Calculated properties

We ran PBEsol on Mo2Ru3Ir2Rh (Amm2) and found that its electrical resistivity at 300 K is 10.3 uOhm cm.
When trigonal TiVCSi (P-3m1) is calculated with PBEsol, the electrical resistivity at 300 K is 15.3 uOhm cm.
We ran PBEsol on hexagonal MgYCu2 (P6_3/mmc) and found that its electrical resistivity at 300 K is 24.5 uOhm cm.
We ran PBEsol on RuO2 (P42/mnm) (+1% biaxial strain in the (110) plane) and found that its electrical resistivity at 300 K is 38.1 uOhm cm. Experimentally, unstrained RuO2 (P42/mnm) has a resistivity of 35.2 μΩ cm (295 K).
When cubic LuNi4Ga (F-43m) is calculated with r2SCAN, the electrical resistivity at 300 K is 33.6 uOhm cm.
When trigonal Zr6N (P-31m) is calculated with r2SCAN, the electrical resistivity at 300 K is 92.4 uOhm cm.
We ran r2SCAN on YTiIr2 (P4/mmm) and found that its electrical resistivity at 300 K is 34.9 uOhm cm.
We ran PBEsol on tetragonal HfScCu (P4/mmm) (remark: doubtful) and found that its electrical resistivity at 300 K is 151.4 uOhm cm.